DFT results

1. GaAlPSb [P-4m2], under 4.5 GPa: r2SCAN meta-GGA calculated minimum direct energy gap 0.711 eV
2. tungstic oxide [P4/nmm], shear strain of +4.5% between the [001] and [110] directions: vdW-DF3-opt1 calculated minimum direct energy gap 0.572 eV; vs measured: unstrained WO3 (P21/c): smallest direct gap 3.5 eV (direct optical gap, photoelectrochemical)
3. magnesium orthostannate [Imma]: GW (G₀W₀@PBEsol) calculated minimum direct energy gap 3.660 eV
4. CaAgP [P63/mmc]: HSEsol calculated minimum direct energy gap 0.839 eV
5. Ba4PCl5 [Immm]: HSE06 hybrid DFT calculated minimum direct energy gap 2.430 eV, hole effective mass m_h* harmonically averaged over directions 2.651 m_e
6. MgBeGe2P4 [I-4], -2% biaxial strain parallel to (110): DFT-LDA calculated minimum direct energy gap 0.898 eV
7. Na2PdC2 [P-3m1], ε_[0001] = -1.2%, uniaxial: HSE06 hybrid DFT calculated minimum direct energy gap 1.674 eV, energy difference ΔE with respect to the unstrained lattice 3.147 meV per atom, uniaxial stress (tension positive) -4.276 GPa; vs measured: unstrained Na2PdC2 (P-3m1): smallest direct gap 2.09 eV (powder, diffuse reflectance)
8. 1T-hafnium(IV) selenide [P-3m1], ε_[0001] = +1%, uniaxial: sX-LDA calculated minimum direct energy gap 1.779 eV; vs measured: unstrained HfSe2 (1T, P-3m1): smallest direct gap 2.02 eV (reflectivity)
9. antimony(III) fluoride [Ama2], under 1 GPa: HSE06+D3 calculated minimum direct energy gap 6.118 eV
10. SbGa3N3As [Cm]: r2SCAN+SOC calculated minimum direct energy gap 0.430 eV
11. CsHSe3 [P21]: HSE06 hybrid DFT calculated minimum direct energy gap 2.301 eV, hole effective mass m_h* harmonically averaged over directions 2.272 m_e, G_Hill 3.72 GPa, Hill Young's modulus E_H 9.21 GPa, Poisson's ratio (Hill) 0.237, polycrystalline P-wave velocity 1.725 km s⁻¹
12. Na2ZnGeTe4 [I-4]: HISS+SOC calculated minimum direct energy gap 2.244 eV, hole effective mass m_h* harmonically averaged over directions 0.383 m_e
13. In3P2As [P63mc]: HSE06 hybrid DFT calculated minimum direct energy gap 1.007 eV, hole effective mass m_h* harmonically averaged over directions 0.172 m_e
14. ZnH2CdO2Cl2 [P3m1]: BEEF-vdW calculated minimum direct energy gap 2.700 eV
15. Mg7S2Se3Te2 [R3m], +2% (0001) biaxial strain, out-of-plane dimension fixed: r2SCAN meta-GGA calculated minimum direct energy gap 2.027 eV
16. Ag3H2F [I4/mmm]: TPSS calculated minimum direct energy gap 0.808 eV
17. Al2BP3 [Imm2], +2.25% (001) biaxial strain, out-of-plane dimension fixed: HSE06 hybrid DFT calculated minimum direct energy gap 2.002 eV
18. beta-YDS, -2% biaxial strain parallel to (001): revTPSS calculated minimum direct energy gap 5.227 eV
19. HfSnSSe3 [P3m1], under 1.5 GPa: DD-RSH-CAM+SOC calculated minimum direct energy gap 1.784 eV
20. BeZn4S4Se [R3m]: r2SCAN meta-GGA calculated minimum direct energy gap 2.428 eV
21. rhombohedral aluminium carbide, ε_[11-20] = +2%, uniaxial: RS-DDH calculated minimum direct energy gap 2.826 eV
22. Sn2HfSiO6 [R3]: sX-LDA calculated minimum direct energy gap 3.759 eV, hole effective mass m_h* harmonically averaged over directions 0.441 m_e
23. AcZn2PN4 [I-42m], +2.25% biaxial strain in the (100) plane, other dimensions held: r2SCAN+rVV10 calculated minimum direct energy gap 2.019 eV
24. Ba2AuP [R-3m]: QSGW calculated minimum direct energy gap 1.653 eV
25. Mg2CdZn2Te5 [I-4m2]: PBE0-1/3+SOC calculated minimum direct energy gap 3.182 eV
26. SnGe3Si6 [R3m], +1.2% biaxial strain in the (0001) plane: r2SCAN0 calculated minimum direct energy gap 1.558 eV, energy difference ΔE with respect to the unstrained lattice 4.062 meV per atom, mean in-plane stress σ_∥ (positive = tensile) 2.418 GPa
27. LuScB2O6 [R-3], +0.5% uniaxial strain along [0001]: HSE06 hybrid DFT calculated minimum direct energy gap 6.579 eV, energy difference ΔE with respect to the unstrained lattice 0.117 meV per atom, uniaxial stress (tension positive) 0.709 GPa
28. Cs2PdF6 [P-3m1], at 5 GPa: HSE06 hybrid DFT calculated minimum direct energy gap 4.415 eV
29. LiLa2AuO2Te2 [P-4m2], +1.5% (001) biaxial strain, out-of-plane dimension fixed: r2SCAN+D3(BJ) calculated minimum direct energy gap 1.690 eV
30. Li3PSe3S [Cm]: HSE06 hybrid DFT calculated minimum direct energy gap 3.112 eV
31. KAgO2 [C2/c], +1% biaxial strain in the (001) plane: HSE06 hybrid DFT calculated minimum direct energy gap 3.208 eV
32. palladium(IV) oxide [P-3m1], lattice fixed to that of NiO2: HSE06+D3(BJ) calculated minimum direct energy gap 2.686 eV